First-principles data

- FeTeCl7 [P1], at 2 GPa: r²SCAN0 net spin moment 0.6 μ_B/atom
- Heusler FeCo2Ge [Fm-3m]: DFT (PBEsol) net spin moment 1.4 μ_B/atom; vs measured: saturation moment per atom 1.525 μB (polycrystal, magnetometry)
- tetragonal ordered Si0.5Ge0.5 [I-4], at the lattice parameters of SiSn: PET-OMAD-S (machine-learned potential) elastic stiffness coefficient c44 38.90 GPa, Poisson's ratio (Hill) -0.009, longitudinal wave velocity of the polycrystalline aggregate 4.734 km s⁻¹, shear sound speed (polycrystalline) 3.362 km s⁻¹, Debye temperature from elastic constants 363.7 K
- monoclinic Cu2AgRu [P2/m], ε_biax = +1.2% in the (001) plane: DFT (r2SCAN) volume per atom 14 A^3/atom
- orthorhombic TaK3Se3Te [Cmc21]: DFT (r2SCAN) formation energy -1.2 eV/atom
- Sr3GeO [Pnma]: MN12-SX n at 193 nm 1.221, extinction coefficient at 193 nm 1.288
- monoclinic PdPbSe2O6 [C2/c], at the lattice parameters of BaPdSe2O6: DFT (r2SCAN) electron effective mass 1.63 m0
- monoclinic Hf5Al15La3O37 [Cc]: MACE-MPA-0 (machine-learned potential) volume per atom 11 A^3/atom
- monoclinic Y8ON [C2]: DFT (PBEsol) calculated E_gap 0.0 eV
- tetragonal PdCo4Sc5 [P4/mmm], ε_biax = -3% in the (001) plane, all other strains zero: N12 density of states N(E) averaged over approximately EF ± 0.2 eV 0.444 states/eV per atom, direction-averaged in-plane stress σip (positive for tension) -9.718 GPa
- VZnCd2Pb3 [C2/m]: hybrid DFT (HSE06) (remark: not the ground state) density of states N(E) averaged over approximately EF ± 0.2 eV 0.395 states/eV per atom, spin polarization near the Fermi level -4.80 %, highest spin magnetic moment among all atomic sites 2.970 μ_B
- tetragonal Ga2Fe5Si [I4/mmm], ε_biax = -0.75% in the (001) plane: DFT (r2SCAN) density of states N(E) averaged over approximately EF ± 0.2 eV 0.995 states/eV per atom, spin polarization near the Fermi level -47.02 %, highest spin magnetic moment among all atomic sites 2.558 μ_B
- monoclinic C4H14Br2CoN2O6 [P21/c], at the lattice parameters of C4H14Cl2CoN2O6: HISS net spin moment 0.1 μ_B/atom
- tetragonal GaAsS4 [I-4]: DFT (PBEsol) density ρ 3.247 g cm⁻³, mean distance to the closest neighbouring atom 2.206 Å, lattice parameter a 5.547 Å, c 9.070 Å, average of the 4 shortest interatomic distances from the Ga site 2.288 Å
- monoclinic C8H8Br4 [P21/c], at a pressure of 1.5 GPa: HSE06+D3(BJ) (remark: doubtful) electron effective mass 1.92 m0
- rhombohedral COTe [R3m]: DD-RSH-CAM calculated E_gap 5.1 eV